Calculated properties

r2SCAN predicts that PdNiGe2 in #31 (+2.25% biaxial strain in the (001) plane) has a DOS within ~0.2 eV of EF of 0.288 states/eV per atom, a total energy per atom referenced to zero strain of 8.473 meV/atom and a mean in-plane stress (negative in compression) of 4.022 GPa.
RPBE predicts that RbLiPb2Cl6 in #123 has an atomic volume of 38.7 A^3/atom.
PBEsol gives RuCoNi3Al5 in #38 (remark: doubtful: it includes the strain energy of another functional's geometry) a formation enthalpy of -0.65 eV atom⁻¹.
Tersoff (force field) gives Ge2Si in #119 (+1% biaxial strain in the (001) plane) an atomic volume of 22.0 A^3/atom.
PBEsol predicts that Ta5C6 in #193 has a DOS within ~0.4 eV of EF of 0.316 states/eV per atom.
MEAM (force field) gives PtNi5 in #65 (-2% uniaxial strain along [001]) an atomic volume of 11.6 A^3/atom.
PBEsol gives Na4NiPdAs4 in #12 a DOS within ~0.2 eV of EF of 0.178 states/eV per atom.
PBEsol gives ScNbCS in #160 (-2.4% uniaxial strain along [0001]) an atomic volume of 13.7 A^3/atom.
PBE gives Fe3Co2 in #123 a DOS within ~0.2 eV of EF of 0.566 states/eV per atom, a spin polarization near the Fermi level of -39.48 % and a largest local spin magnetic moment μ_spin of 2.785 Bohr magnetons.
SevenNet-l3i5+D3(BJ) (machine-learned potential) predicts that BaCdOS in R3m (remark: doubtful: the cell is unstable against strain in DFT) has an elastic stiffness coefficient c11 of -303.1 GPa, an elastic stiffness coefficient c12 of 438.6 GPa, an elastic stiffness coefficient c13 of 38.32 GPa, an elastic stiffness coefficient c33 of 73.16 GPa and an elastic stiffness coefficient c44 of -98.36 GPa.
PBEsol+D3 predicts that Hg3SeTe2 in P3m1 (remark: doubtful: it includes the strain energy of another functional's geometry) has a formation enthalpy of -0.11 eV atom⁻¹.
In the lab, MoB2 (P6/mmm) shows a volume of 8.27 Å³/atom (diffraction). BLYP gives AlB2-type MoB2 an atomic volume of 9.2 A^3/atom.
WC gives TiCd in #129 (on the lattice of TiAg) a DOS within ~0.2 eV of EF of 0.784 states/eV per atom.
Measurements on TlBr (phase not stated) find an electron mass of 0.525 m_e (polaron mass, at 5 K or lower, cyclotron resonance). PBE gives rock-salt TlBr in Fm-3m a me* of 0.34 mₑ.
PBE predicts that HfTiFe2H2 in #38 (-1.6% biaxial strain in the (001) plane) has a theoretical bandgap of 0.00 eV.
PBE gives Mo3Cr3C4 in #38 a lattice constant a of 2.916 Å, a unit-cell edge length b of 8.228 Å and a c of 8.232 Å.
PBE+U predicts that K2Fe2Zn4O7 in #136 has a formation enthalpy of -1.66 eV atom⁻¹.
PBE+U predicts that V2O5 in I4/mmm (at 5 GPa) has a DOS within ~0.2 eV of EF of 0.233 states/eV per atom.
PBE gives InSc3O6 in #146 a formation enthalpy of -3.02 eV atom⁻¹.
LAK predicts that Ba3TaHf2O9 in #123 (remark: doubtful) has a DOS within ~0.4 eV of EF of 0.150 states/eV per atom.
TPSS gives MnFe2Pd2Ni7 in #25 (-0.8% uniaxial strain along [010]) a magnetic moment per atom of 1.24 μB per atom.
As measured, NiO (cubic, Fm-3m) has a density of 6.67 g/cm³ (298 K). PBEsol predicts that NiO in #194 has a theoretical density of 6.200 g/cc, a mean nearest-neighbour distance of 1.961 Å, a lattice constant a of 3.397 Å, a c of 4.003 Å and a mean bond length between the Ni site and its 4 nearest neighbours of 1.971 Å.
rVV10 predicts that GaAlBN3 in #164 has an atomic volume of 13.9 A^3/atom.
r2SCAN predicts that GeSi13 in R3 has a formation enthalpy of 0.00 eV atom⁻¹.
PBEsol gives CoNi3Ge2Si2 in #6 (-1.5% uniaxial strain along [010]) a lattice constant a of 5.293 Å, a unit-cell edge length b of 3.229 Å, a c of 5.774 Å, a theoretical density of 7.344 g/cc, a mean nearest-neighbour distance of 2.285 Å and a minimum first-shell distance around Co of 2.274 Å.
HSE06@PBE predicts that Ga3AlP4 in #8 has a theoretical bandgap of 2.20 eV.
PBEsol predicts that NiW2 in Fm-3m has an atomic volume of 15.5 A^3/atom.
PBEsol predicts that Pt8GeSi3 in Pm (on the lattice of Ni8GeSi3) has a mean nearest-neighbour distance of 2.283 Å and a mean bond length between the Pt site and its 13 nearest neighbours of 2.544 Å.
PBEsol predicts that MnFeTe2 in P-3m1 has an atomic volume of 18.7 A^3/atom.
PBEsol predicts that Pd6GeSi2 in P-6 (+1.5% biaxial strain in the (0001) plane) has an atomic volume of 14.4 A^3/atom.
EAM (force field) predicts that Fe4Ni in #69 (remark: without LO-TO splitting) has a maximum zone-center phonon frequency (no LO-TO splitting) of 400 cm⁻¹.
PBEsol predicts that Ga2PAs in #115 (on the lattice of Al2PAs) has an orientationally averaged effective hole mass (harmonic average) of 0.135 mₑ, a G_Hill of 47.45 GPa, a Young's modulus E in the Hill approximation of 116.7 GPa, an elastic stiffness coefficient c11 of 143.7 GPa and an elastic stiffness coefficient c12 of 22.91 GPa.